Simulation summary

CaCrOTe in Pmn21 | DFT (r2SCAN) (remark: doubtful) | E_f -1.7 eV atom⁻¹
In5GaAs2P4 in C2 | GAM | E_f -0.1 eV atom⁻¹
ScCu4Au in F-43m | hybrid DFT (HSE06) | E_f -0.3 eV atom⁻¹
güggenite (MgCu2O3) | DFT (LDA) | E_f -1.4 eV atom⁻¹
Ga3Al2P4Sb in R3m | DFT-PBEsol | E_f -0.4 eV atom⁻¹
NaYSeTe in I212121 | DFT-PBEsol | E_f -1.2 eV atom⁻¹
CAsO3 in R-3m | r2SCAN+D3(BJ)-ATM | E_f -0.9 eV atom⁻¹
Na2NiSnTe4 in I-4 | GAM (remark: doubtful: it relaxed to a cell whose proportions differ from the given one's by over 8%) | E_f -0.3 eV atom⁻¹
KCaScF6 in P-6 | DFT (LDA) (remark: doubtful: it includes the strain energy of another functional's geometry) | E_f -3.9 eV atom⁻¹
HgZn2Te3 in Imm2 | DFT (LDA) | E_f -0.3 eV atom⁻¹
CsICl2 in P63/mmc | DFT-PBEsol | E_f -1.2 eV atom⁻¹ [expt.: CsICl2 (R-3m): formation enthalpy = -511 kJ/mol (powder, reaction calorimetry with aqueous silver nitrate)]
KSrTi2O6 in P4/mmm | OFR2 | E_f -2.9 eV atom⁻¹
Si2Te3 in P-31m | DFT (r2SCAN) (remark: doubtful: it includes the strain energy of another functional's geometry) | E_f 0.0 eV atom⁻¹ [expt.: Si2Te3 (P-31c): formation enthalpy = -18.6 kcal/mol (298 K)]
Ti3Co2Ag3 in P-62m | PET-OMat-S (machine-learned potential) | E_f -0.1 eV atom⁻¹
YPt4In in F-43m | vdW-DF-cx (remark: doubtful: it includes the strain energy of another functional's geometry) | E_f -0.8 eV atom⁻¹
Ba2Zn in I4/mcm | DFT-PBEsol | E_f -0.1 eV atom⁻¹
SnGe2O6 in Ima2 | DFT (LDA) (remark: doubtful: it includes the strain energy of another functional's geometry) | E_f -1.8 eV atom⁻¹
OsSb2 in Pnnm | DFT (r2SCAN) | E_f -0.1 eV atom⁻¹ [expt.: formation enthalpy = -22.2 kJ/mol (powder, high-temperature direct synthesis calorimetry)]
Cd3Hg3Se2S4 in Cm | r2SCAN+rVV10 | E_f -0.5 eV atom⁻¹
MoZn7 in Fm-3m | hybrid DFT (HSE06) (remark: doubtful: it includes the strain energy of another functional's geometry) | E_f 0.0 eV atom⁻¹
ZrIn2Al in I-4m2 | DFT-PBEsol | E_f -0.3 eV atom⁻¹
MgPd5Se in P4/mmm | DFT-PBEsol | E_f -0.4 eV atom⁻¹
K2NaLiZn2Te4 in C222 | DFT (r2SCAN) | E_f -0.9 eV atom⁻¹
TiAlB4 in P6/mmm, 1 + 1 superlattice | PET-MAD-S 1.6 (machine-learned potential) | E_f -0.5 eV atom⁻¹
ordered Sn0.25Si0.625Ge0.125 in Pm | DFT-PBEsol | E_f 0.1 eV atom⁻¹
Mg2AlNbO6 in Fm-3m | DFT (r2SCAN) | E_f -2.6 eV atom⁻¹
BaInPdCd in R3m | DFT (r2SCAN) | E_f -0.5 eV atom⁻¹
Os2S5 in C2/m | DFT (r2SCAN) | E_f 0.0 eV atom⁻¹
TaNi2 in Cmmm | AM05 (remark: doubtful: it includes the strain energy of another functional's geometry) | E_f -0.2 eV atom⁻¹
ilmenite-type ZnSnO3 | vdW-DF-cx (remark: doubtful: it includes the strain energy of another functional's geometry) | E_f -1.8 eV atom⁻¹
Ba3LaO4 in C2/m | WC | E_f -2.9 eV atom⁻¹
Ta2NbWMo2 in Cmmm | hybrid DFT (HSE06) | E_f -0.1 eV atom⁻¹